Simulation summary

GeTeO4 in Cmmm / MACE-MPA-0+D3(BJ) (machine-learned potential) / bulk modulus: 175 GPa
CrTi₆C₄Al in #187 / PET-OMat-S (machine-learned potential) / bulk modulus: 181 GPa
ZrSSe in P-3m1, at 2 GPa / rev-vdW-DF2 / bulk modulus: 49 GPa
CsCl-type RhIn in Pm-3m / PBE / bulk modulus: 150 GPa
ordered Zr₀.₄Ti₀.₆N in #12 / PET-OMAD-S (machine-learned potential) / bulk modulus: 249 GPa
Cd₂PI in #160 / PET-OMat-S+D3(BJ) (machine-learned potential) / bulk modulus: 29 GPa
ordered Mg₀.₇₅Hg₀.₂₅ in #221 / PET-OMAD-S (machine-learned potential) / bulk modulus: 52 GPa
PdPtGeSi in Pm / PET-OMat-S (machine-learned potential) / bulk modulus: 144 GPa
Sr2MnCoO6 in P4/mmm / PET-OMat-S (machine-learned potential) / bulk modulus: 122 GPa
SnMoTe₄ in #10 / LDA / bulk modulus: 44 GPa
Ge4S3Te in R-3m / PET-OMAD-S (machine-learned potential) / bulk modulus: 65 GPa
LaBiFe₂O₆ in #123 / MACE-MPA-0 (machine-learned potential) / bulk modulus: 176 GPa
KBiNb₂O₆ in #123 / SevenNet-l3i5 (machine-learned potential) / bulk modulus: 155 GPa
LaYGa₂O₆ in #123 / r2SCAN / bulk modulus: 204 GPa
ordered Sn₀.₂₅Si₀.₂₅Ge₀.₅ in #115 / PET-OMAD-S (machine-learned potential) / bulk modulus: 60 GPa
Ti₇V in #187 / GFN1-xTB (tight binding) / bulk modulus: 139 GPa
AgCuAl₂ in #8 / SevenNet-0 (machine-learned potential) / bulk modulus: 110 GPa
Sc₂Sb₂Se₃Te₃ in #8 / SevenNet-0+D3(BJ) (machine-learned potential) / bulk modulus: 39 GPa
B1 TaC / PBEsol / bulk modulus: 347 GPa; vs measured: bulk modulus = 283 GPa (rock salt, single crystal, from measured single-crystal elastic constants)
hexagonal GaP / GFN1-xTB (tight binding) / bulk modulus: 69 GPa; vs measured: GaP (F-43m): bulk modulus = 88.7 GPa
InGaAlAs₃ in #8 / PBEsol / bulk modulus: 65 GPa
ScGaAlN₃ in #156 / PET-MAD-S 1.6 (machine-learned potential) / bulk modulus: 236 GPa
SrCuN in #194 / vdW-DF2 / bulk modulus: 75 GPa
BeZn3S4 in P3m1 / PBEsol / bulk modulus: 82 GPa
wurtzite AlSb in P63mc / revPBE / bulk modulus: 47 GPa; vs measured: AlSb (F-43m): bulk modulus = 56 GPa
L12 NbZn₃ / PBEsol / bulk modulus: 139 GPa
CuBiPCl in P3m1 / LDA (remark: doubtful: the cell is unstable against strain in DFT) / bulk modulus: 56 GPa
FeAu2Ni4 in R-3m / MACE-MPA-0 (machine-learned potential) / bulk modulus: 166 GPa
CdMnZnS₃ in #44 / PET-OMat-S (machine-learned potential) (remark: not the ground state) / bulk modulus: 60 GPa
Na₂V₃Cl₈ in #166 / SevenNet-0 (machine-learned potential) (remark: not the ground state) / bulk modulus: 22 GPa
Ti2NbMoN4 in P3m1 / SevenNet-l3i5 (machine-learned potential) / bulk modulus: 284 GPa
GeSSe in #156 / PBE+D3(BJ) / bulk modulus: 39 GPa